MACE-MPA-0 (machine-learned potential) run on ScP (P63/mmc), fixed TiP cell (remark: without LO-TO splitting) finished: top zone-centre optical mode = 478 1/cm
AM05 run on ordered Cd0.8Zn0.2Te (R3m) finished: computed E_gap = 0.7 eV [experiment: Cd0.8Zn0.2Te (alloy, F-43m): band gap 1.57 eV (300 K, optical transmission cut-on)]
PBE+D3 run on ordered In0.2Al0.8P0.5Sb0.5 (Cm), +4.5% strain along the [010] axis, no transverse cell relaxation finished: computed E_gap = 0.6 eV
r2SCAN+D3(BJ)-ATM+SOC run on wurtzite AlSb (P63mc) finished: mean atomic volume = 29 A^3/atom [experiment: AlSb (F-43m): volume 28.86 Å³/atom (diffraction)]
SevenNet-0 (machine-learned potential) run on PtLi2C2 (P-3m1), -0.5% [11-20] uniaxial strain finished: E_strained − E_unstrained = 0.024 meV atom⁻¹, tension-positive uniaxial stress = -0.107 GPa
MACE-MPA-0 (machine-learned potential) run on Ni6Fe5Mn (P4/mmm), biaxial ε∥ = -1%, (001) plane finished: E_strained − E_unstrained = 1.727 meV atom⁻¹, average in-plane stress (σxx + σyy)/2 (tensile > 0) = -2.474 GPa
LAK run on PbVCs2Cl6 (Fm-3m), fixed Cs2VPbBr6 cell finished: total magnetic moment per atom = 0.3 Bohr magnetons per atom
PET-OMAD-S (machine-learned potential) run on SnCdNAs (R3m) finished: mean atomic volume = 21 A^3/atom